Simulation summary

Task: estimate the DFT (PBE) result for hexagonal AgCaAs (space group P-62m, #189) (under biaxial strain of -0.8% in the (0001) plane).
Answer: perpendicular strain ε⊥ along the (0001) normal 0.565 %

Task: estimate the Stillinger-Weber (force field) result for trigonal Hg2SSe (space group P3m1, #156).
Answer: polycrystalline shear modulus in the Voigt-Reuss-Hill approximation 21.29 GPa, polycrystalline Young's modulus (Hill) 57.06 GPa, c11 89.76 GPa, c12 46.86 GPa, c13 42.13 GPa and c33 93.53 GPa

Q: What does DFT (PBEsol) give for trigonal AlNbTiC (space group P-3m1, #164) (under biaxial strain of +0.75% in the (0001) plane)?
A: The unit-cell parameter a is 3.086 Å, the cell length c is 13.71 Å, the D_calc is 5.279 g/cm^3, the ⟨dNN⟩ is 2.319 Å, the d_min(Ti–first shell) is 2.109 Å and the distance from Ti to its farthest first-shell neighbor is 2.109 Å.

Q: What does LAK give for GeSb2S4 (space group R3m) (-1% uniaxial strain along [0001])?
A: The CBM effective mass is 0.29 m₀.

Q: What does PBE+D3(BJ) give for trigonal SnZrHfSe6 (space group P3m1, #156) (remark: doubtful: the gap is so narrow that the bands may be inverted)?
A: The CBM effective mass is 0.40 m₀.

Q: What does PET-OMat-S (machine-learned potential) give for CoIrNiAl (space group Pmmm)?
A: The volume is 12.4 Å^3/atom.

Task: estimate the r2SCAN+D3(BJ) result for hexagonal AlGa2As3 (space group P6_3mc, #186) (remark: doubtful: it includes the strain energy of another functional's geometry).
Answer: total energy with respect to the P3m1 configuration with 17% unlike-atom pairs 0.874 meV atom⁻¹

Task: estimate the GFN1-xTB (tight binding) result for tetragonal NiCoSi4 (space group P4/mmm, #123) (under biaxial strain of +2% in the (001) plane).
Answer: volume 14.4 Å^3/atom

Q: What does DFT (PBEsol) give for LiNbO3-type lithium metatantalate?
A: The volume is 10.4 Å^3/atom.
In the lab, LiTaO3 (R3c) shows a volume of 10.56 Å³/atom (diffraction).

Task: estimate the PBEsol+D3 result for trigonal K3ClBr2 (space group P3m1, #156) (P3m1-ordered, unlike-pair fraction 31%).
Answer: theoretical band gap Eg 4.32 eV

Task: estimate the vdW-DF-C09 result for D022 TaAl3 (space group I4/mmm) (at 8 GPa).
Answer: volume 15.0 Å^3/atom
In the lab, TaAl3 (I4/mmm) at ambient pressure shows a volume of 15.75 Å³/atom (293 K, diffraction).

Q: What does DFT (PBE) give for In3As2Sb (space group Imm2) (-2% uniaxial strain along [100])?
A: The unit-cell parameter a is 4.396 Å, the cell length b is 13.45 Å, the cell length c is 6.393 Å, the D_calc is 5.412 g/cm^3, the ⟨dNN⟩ is 2.706 Å and the d_min(Sb–first shell) is 2.820 Å.

Task: estimate the PBE0@PBE result for rhombohedral lead niobate (space group R3, #146) (under biaxial strain of +1.5% in the (0001) plane, other dimensions fixed).
Answer: theoretical band gap Eg 5.13 eV

Q: What does DFT (PBEsol) give for cubic strontium zirconium oxide (at 5 GPa, starting from the Pm-3m structure)?
A: The volume is 13.7 Å^3/atom.
As measured, SrZrO3 (Pnma) at ambient pressure has a volume of 13.79 Å³/atom (diffraction).

Q: What does DFT (PBEsol) give for trigonal ZrSi3C2Ge2 (space group P3m1, #156) (under 15 GPa)?
A: The volume strain εV is -9.199 %.

Task: estimate the DFT (PBE) result for InAlS3 (space group R3c).
Answer: D_calc 3.968 g/cm^3, ⟨dNN⟩ 2.443 Å, unit-cell parameter a 6.367 Å, cell length c 17.02 Å and average S-site bond length (4 nearest neighbors) 2.550 Å